Simulation summary

- BaSrMg$_4$As$_4$ [P-3m1, trigonal]: HSE06@PBE calculated smallest direct gap 2.091 eV
- MoReS$_4$ [Cm, monoclinic], +1.2% uniaxial strain along [010]: PBE+D3(BJ) volume per atom 17.1 A^3/atom
- HAlO2 [Pmn21]: MACE-MPA-0 (machine-learned potential) (remark: without LO-TO splitting) highest-frequency Γ mode without LO–TO splitting 2353 cm^-1; vs measured: HAlO2 (boehmite, orthorhombic, Cmc21): highest zone-centre phonon = 3290 cm⁻¹ (powder, 300 K, FTIR)
- La$_2$Ag$_5$Al [R-3m, rhombohedral]: DFT-r2SCAN calculated energy gap 0.00 eV
- In$_2$AlN$_3$ [Cmc2$_1$, orthorhombic]: HSE06@PBE calculated energy gap 1.45 eV
- TaWMo2Se8 [P3m1], -1% biaxial strain in the (0001) plane: optB88-vdW DOS within ~0.4 eV of E$_F$ 0.205 states/eV per atom
- RbTiSSe [Pmm2]: SevenNet-0 (machine-learned potential) lowest zone-center optical phonon frequency (negative if imaginary) 55.32 cm^-1
- Ca$_4$AsNbS$_8$ [C2/m, monoclinic], on the lattice of Ca4SbNbS8: DFT-HSE06 calculated smallest direct gap 1.016 eV
- GeSi$_{11}$ [Cm, monoclinic], +2.4% biaxial strain in the (001) plane: PET-MAD-S 1.6 (machine-learned potential) strain-induced change in total energy 11.82 meV atom⁻¹, mean in-plane normal stress in the tension-positive convention 3.788 GPa
- Sr2InNbO6 [P4/mmm]: SevenNet-l3i5 (machine-learned potential) E$_f$ -2.48 eV atom⁻¹
- HfGeSi$_4$N$_8$ [Pm, monoclinic]: HSE06@PBE calculated energy gap 4.07 eV
- HfTiSiGe [Pmm2, orthorhombic]: DFT-PBE E$_f$ -0.45 eV atom⁻¹
- HfZrTi$_2$Ge$_4$Si$_4$ [C222, orthorhombic], +1.5% uniaxial strain along [010]: CHGNet 0.3.0 (machine-learned potential) strain-induced change in total energy 1.356 meV atom⁻¹, axial stress under uniaxial loading (tensile positive) 1.721 GPa
- Ca$_3$ZnF$_8$ [Cmmm, orthorhombic], -1.2% biaxial strain in the (100) plane: PBE+U average electron effective mass 0.60 m_0
- GeSi$_3$ [Pmn2$_1$, orthorhombic], +1.5% biaxial strain in the (010) plane: Tersoff (force field) strain-induced change in total energy 5.488 meV atom⁻¹, mean in-plane normal stress in the tension-positive convention 2.783 GPa
- hcp Sn: LDA (VWN) DOS within ~0.2 eV of E$_F$ 0.534 states/eV per atom
- HfZrO$_4$ [Pc, monoclinic], -4.5% biaxial strain in the (001) plane: DFT-r2SCAN calculated smallest direct gap 4.427 eV
- Fe$_2$SSe [P2$_1$/m, monoclinic]: DFT-PBEsol E$_f$ -0.16 eV atom⁻¹
- Sr2SnFeO6 [No. 225]: DFT-PBEsol volume per atom 12.2 A^3/atom
- Heusler TiFe$_2$Sn: DFT (LDA) volume per atom 12.9 A^3/atom; vs measured: volume = 13.96 Å³/atom (diffraction)
- AlB$_3$N$_4$ [Imm2, orthorhombic], at 3 GPa: r2SCAN+D3(BJ) volume per atom 9.6 A^3/atom
- B2 AuZn [Pm-3m, cubic]: DFT-PBEsol volume per atom 15.3 A^3/atom; vs measured: volume = 15.58 Å³/atom (diffraction)
- Ga$_2$S$_2$Se [Imm2, orthorhombic], -1.2% biaxial strain in the (100) plane: GW (G0W0@PBE) calculated smallest direct gap 1.778 eV
- rhombohedral Sb: DFT-PBEsol (remark: without LO-TO splitting) highest-frequency Γ mode without LO–TO splitting 137 cm^-1; vs measured: highest zone-centre phonon = 150.8 cm⁻¹ (single crystal, 290 K, femtosecond pump-probe reflectivity)
- Ni$_3$Sn$_2$Sb$_2$ [C2/m, monoclinic]: DFT-PBEsol minimum first-shell distance around Sb 2.604 Å, longest Sb–neighbour distance in the first coordination sphere 2.707 Å
- HfSiO$_4$ [P2$_1$, monoclinic]: DFT-PBEsol mean distance d$_{avg}$ of the 7 nearest atoms from the Si site 2.064 Å
- TaW3S7Se [P3m1]: PBE+D3(BJ) unit cell dimension a 3.205 Å, lattice parameter c 24.30 Å, calculated density 7.957 g/cm3, mean nearest-neighbor separation 2.433 Å, minimum first-shell distance around Ta 2.446 Å, longest Ta–neighbour distance in the first coordination sphere 2.448 Å
- Mo2TeS3 [Cm], +1% uniaxial strain along [001]: PBE+D3(BJ) volume per atom 19.1 A^3/atom
- W$_4$Cr [R-3m, rhombohedral]: PET-OMat-S (machine-learned potential) volume per atom 15.3 A^3/atom
- WRe$_2$S$_3$Se$_3$, sheet, -2% biaxial strain in its plane: DFT-PBEsol (remark: doubtful) conduction band minimum below the vacuum level 4.26 eV
- Ba$_3$Co$_2$Ge$_4$O$_{14}$ [C2, monoclinic]: PBE+U E$_f$ -2.33 eV atom⁻¹
- NbC [P6$_3$/mmc, hexagonal]: DFT-PBEsol calculated density 6.775 g/cm3, mean nearest-neighbor separation 2.120 Å, unit cell dimension a 3.672 Å, lattice parameter c 4.404 Å, mean distance d$_{avg}$ of the 5 nearest atoms from the Nb site 2.153 Å; vs measured: NbC (face-centred cubic, Fm-3m): density = 7.85 g/cm³